Calculated properties

ScNbO4 [I41md]
functional: r2SCAN
density ρ: 4.70 g/cm3
energy above the convex hull of competing phases: 38 meV per atom
cohesive energy: 6.96 eV/atom

wurtzite LiF [P63mc]
functional: r2SCANh
magnetic moment per atom: 0.00 μ_B/atom

triclinic ordered Hf0.5Ti0.5S3 [No. 2]
functional: rev-vdW-DF2
density ρ: 4.47 g/cm3
energy above the convex hull of competing phases: 8 meV per atom

orthorhombic Ga4Zn9Te11 [No. 25]
functional: an independent-particle absorption spectrum (r2SCAN+rVV10, shifted to HSE06's gap)
calculated offset of the absorption edge above E_g: 0.35 eV
optical birefringence at 589 nm: 0.214
RI at 589 nm: 3.44

ZrTi3O8 [I-42d], (102) surface
functional: r2SCAN+rVV10
E_surf: 1.20 J/m2

monoclinic BiTl3F6 [No. 14]
functional: r2SCAN
V/N: 21.1 Å3/atom

hexagonal GaTlO3 [No. 194]
functional: r2SCAN
density ρ: 8.68 g/cm3
energy above the convex hull of competing phases: 28 meV per atom
cohesive energy: 4.06 eV/atom

orthorhombic Sb2TeSe2 [No. 62], temperature: 600, bands: hse06, carriers: electrons, doping: 19
functional: strained cells' levels (r2SCAN, without spin-orbit coupling)
electron DP constant: 2.3 eV

Rb4Cu3MgF12 [Im-3]
functional: r2SCAN
V/N: 13.8 Å3/atom

rhombohedral In2Lu2Te3Se [No. 166], gap: own, wavelength: 365, period: 100, width: 30, height: 150
functional: Meep, on r2SCAN with the gap of VASP's r2SCAN
WGP ER (λ = 365 nm): 57.0 dB
TM transmittance of the wire-grid polarizer at 365 nm: 56 %

Ag3P [I-43d], no spin
functional: r2SCAN+rVV10
calculated bandgap: 0.31 eV

Li5MgZnAs3 [P63mc]
functional: DD-RSH-CAM with spin-orbit coupling
calculated bandgap: 2.02 eV

rhombohedral TiIn2CdO6 [No. 146]
functional: r2SCAN
density ρ: 6.64 g/cm3
energy above the convex hull of competing phases: 46 meV per atom
cohesive energy: 4.91 eV/atom

rhombohedral Al6GaSb7 [No. 160]
functional: r2SCAN
density ρ: 4.38 g/cm3
energy above the convex hull of competing phases: 0 meV per atom
cohesive energy: 3.28 eV/atom

monoclinic (NO)F·3HF [No. 9], (20-1) face
functional: r2SCAN+rVV10
remark: may be polar
E_surf: 0.26 J/m2

rhombohedral Hf3B3N [No. 166], (0001) face
functional: r2SCAN
work function: 4.70 eV

monoclinic V2O5 (vanadia) [No. 12], temperature: 300
functional: Boltzmann equation in the hybrid HSE06
remark: relaxed again to a c axis 14% longer than its try's
direction-averaged lattice thermal conductivity κ_lat at 300 K from the HSE06 phonon BTE: 3.34 W/m-K
mean relative phonon linewidth at 300 K (BTE, HSE06): 4.64 %
relative coherence contribution to the lattice thermal conductivity at 300 K (BTE, HSE06): 10.09 %
experiment: V2O5 (Pmmn): thermal conductivity 4.4 W/(m K) (298 K)

diaspore-type gallium oxide hydroxide, spin polarization neglected
functional: r2SCAN+U
V/N: 8.2 Å3/atom
experiment: GaO(OH) (Pnma): volume 8.19 Å³/atom (diffraction)

trigonal Co3CuAg2O6 [No. 164]
functional: r2SCAN+U
bulk modulus B: 192 GPa

triclinic Co6CaO12 [No. 2], temperature: 300
functional: Boltzmann equation in the hybrid HSE06
mean relative phonon linewidth at 300 K (BTE, HSE06): 0.57 %

tetragonal SrBaB4C4 [No. 97]
functional: r2SCAN
ion-clamped dielectric constant (r²SCAN): 12.26

tetragonal AgCu2Pd4H3 [No. 107]
functional: r2SCAN+rVV10
density ρ: 10.38 g/cm3
energy above the convex hull of competing phases: 8 meV per atom

rhombohedral NiSiO3 (nickel metasilicate) [No. 148], temperature: 300
functional: r2SCAN+U
remark: without scattering by spins
largest eigenvalue of κ_lat (r2SCAN+U, phonon BTE, T = 300 K): 24.21 W/m-K
κ_l,avg (300 K, isotopically pure, BTE, r²SCAN+U): 23.79 W/m-K
r2SCAN+U phonon thermal conductivity in the a direction at 300 K from Boltzmann transport theory: 24.21 W/m-K
b-axis κ_L at 300 K from the phonon BTE with r2SCAN+U: 24.21 W/m-K
r²SCAN+U Boltzmann transport lattice thermal conductivity κ_lat along [001] at 300 K: 21.37 W/m-K

YNb3O6 [P6322]
functional: Meep, on r2SCAN with the gap of HSE06
WGP ER (λ = 365 nm): 16.5 dB
TM transmittance of the wire-grid polarizer at 365 nm: 74 %